TiAl2 intermetallic [P63/mmc], Mn_Ti center, site fraction 1/12
functional: MVS
density of electronic states g(E) within roughly 0.4 eV on either side of the Fermi level: 0.396 states/eV per atom
spin polarization around the Fermi energy: 3.32 %
cell spin magnetic moment: 2.218 μB
max. atomic spin moment ms: 3.909 μB

beta-molybdenum diboride [R-3m], Se_B center (site 1 of 2), site fraction 1/16
functional: HSE06
substitutional energy: 3.37 eV

iodine [Cmcm]
functional: SCAN
calculated widest DOS gap near the Fermi level EF: 1.339 eV
calculated energy gap between occupied and unoccupied states: 1.339 eV
observed: I (Cmce): band gap 1.3 eV

ordered Hf0.5Ti0.5Se1.75Te0.25, neutral V_Se center (site 3 of 7) in a sheet, calculated in a cell of 36 atoms
functional: r2SCAN
density of electronic states g(E) within roughly 0.4 eV on either side of the Fermi level: 0.392 states/eV per atom

La2CuO4 [Cmce], Sc substituting for La, 1 in 8
functional: LDA
density of electronic states g(E) within roughly 0.4 eV on either side of the Fermi level: 0.165 states/eV per atom

TaVSi (tantalum vanadium silicide) [P4/nmm], (100) surface plane, 15.8-Å-thick slab
functional: PBEsol
specific surface energy: 3.05 J m-2

BaPt2Zn2 [I4/mmm]
functional: MACE-MPA-0 (machine-learned potential)
enthalpy of formation: -0.64 eV per atom

Sc6AlGaO2 [Fmmm]
functional: SevenNet-l3i5 (machine-learned potential)
B0: 83 GPa

Sr [Im-3m], (111) surface, 10.8 Å film
functional: PBEsol
density of electronic states g(E) within roughly 0.2 eV on either side of the Fermi level: 1.405 states/eV per atom

hafnium lead carbide MAX phase, P_C center, site fraction 1/8
functional: TM
density of electronic states g(E) within roughly 0.4 eV on either side of the Fermi level: 0.395 states/eV per atom

Li4SSe [P4/mmm], (101) surface, 16.7 Å film
functional: HSE06
calculated bandgap energy: 4.11 eV

Nb2 Se2 Te4 W1 [P3m1], neutral W_Te center (site 4 of 4), calculated in a cell of 36 atoms
functional: rVV10
density of electronic states g(E) within roughly 0.4 eV on either side of the Fermi level: 0.524 states/eV per atom

ordered Sc2Si1.5Ge0.5O7 [R-3m]
functional: PBEsol
remark: doubtful
me*: 2.61 m_e

benitoite-type BaSi4O9, Ge_Si center (6-fold site), site fraction 1/8
functional: LAK
remark: doubtful: it includes the strain energy of another functional's geometry
substitutional energy: 2.96 eV

Sc4BBr3Cl2 [C2/m], (010) surface, 7.2 Å film
functional: PBEsol
density of electronic states g(E) within roughly 0.2 eV on either side of the Fermi level: 0.601 states/eV per atom

YIr2P2 [P4/nmm], (100) surface, 8.2 Å film
functional: r2SCAN+D3(BJ)-ATM
density of electronic states g(E) within roughly 0.2 eV on either side of the Fermi level: 0.381 states/eV per atom